Computed values

Within r2SCAN, the (105) Ti2Cu surface (space group I4/mmm) is found to have a work function of 3.95 eV. Within r²SCAN, for the best-conducting or the mean polarisation, Mn2AgZn9 (space group P4/mmm) (remark: above a zero of ε1 at 0.62 eV that is too damped to count) is found to have an energy of the lowest plasmon for the best-conducting or the mean polarisation of 13.09 eV. the (11-1) Tm4B3C4 surface (space group P-1) was studied in r2SCAN, where its work function equals 3.08 eV. Within r2SCAN, Ag2FeSnSe4 (space group I-42m) is found to have a volume of 26.3 Å³/atom. Hf3SnO8 (space group P1) was studied in r2SCAN (remark: without LO-TO splitting), where its highest zone-center phonon frequency equals 770 cm-1. Within r²SCAN+U, wilhelmkleinite (ZnFe2(AsO4)2(OH)2) is found to have a largest atomic moment of 3.96 μB, a magnetisation of 0.00 T and a lead of parallel spins over the best other order of -44 meV per magnetic atom. Within r²SCAN+rVV10, Cs2Cu2ZrS4 (space group C222) is found to have a volume of 25.4 Å³/atom. rhombohedral Bi was studied in r²SCAN+rVV10, where its shear modulus equals 17 GPa and its Young's modulus equals 44 GPa. Experiment gives it a shear modulus of 11.8 GPa (291 K) and a Young's modulus of 31.7 GPa (298 K). Within r²SCANh, Pb2TmSbO6 (space group C2/c) (remark: 4f levels left out) is found to have a calculated band gap of 3.98 eV. Within a photodiode's simulation (drift-diffusion, with HSE06's gap and AMSET on r²SCAN's bands), Ca3Ga3N5 (space group P-1) is found to have a bandwidth-efficiency product of 0.00 GHz and a quantum efficiency at 470 nm of 0.00 %. The (010) surface of AlICl2 (space group C2/m) was studied in r²SCAN+rVV10, where its surface energy equals 0.09 J/m2. hexagonal Li2O2 was studied in AMSET without the carriers' screening of phonons (r²SCAN's bands fitted to HSE06's, with spin-orbit coupling), where its mobility of holes at 600 K by AMSET equals 1 cm²/(V s), its peak power factor with holes at 600 K by AMSET equals 4.0 μW/(cm K²), its Seebeck coefficient with 10¹⁹ holes per cm³ at 600 K by AMSET equals 596 μV/K, its peak figure of merit with holes at 600 K for an assumed lattice equals 0.22, its mobility of holes at 600 K by AMSET along the second-best axis equals 1 cm²/(V s) and its rate at which polar phonons scatter holes in the pure crystal at 600 K equals 653.9 per ps. Within r²SCAN+U, Li2Mn3(BO3)3 (space group P-1) is found to have a volume of 10.5 Å³/atom. Within Boltzmann equation in r²SCAN+rVV10, ordered Mg0.5Cd0.5Se0.5S0.5 (space group P3m1) is found to have a share of the lattice thermal conductivity that is tunnelling between modes at 300 K by the Boltzmann equation in r2SCAN of 0.71 %, a ratio of the best direction's lattice thermal conductivity to the worst's at 300 K by the Boltzmann equation in r2SCAN of 1.45, a lattice thermal conductivity in its worst direction at 300 K by the Boltzmann equation in r2SCAN of 6.96 W/(m K), a mean width of the phonons, as a share of their frequency, at 300 K by the Boltzmann equation in r2SCAN of 1.49 % and a mean lattice thermal conductivity at 300 K by the Boltzmann equation in r2SCAN of 9.04 W/(m K). CuNbO3 (space group C2/m) was studied in HSEsol, where its calculated least direct gap equals 2.40 eV, its density equals 4.99 g/cm³ and its energy above competing phases equals 22 meV/atom. Experiment gives it a smallest direct gap of 2.09 eV (powder, diffuse reflectance). Within r²SCAN+rVV10, the (130) Nb3SiC surface (space group Cmcm) is found to have a work function of 4.40 eV.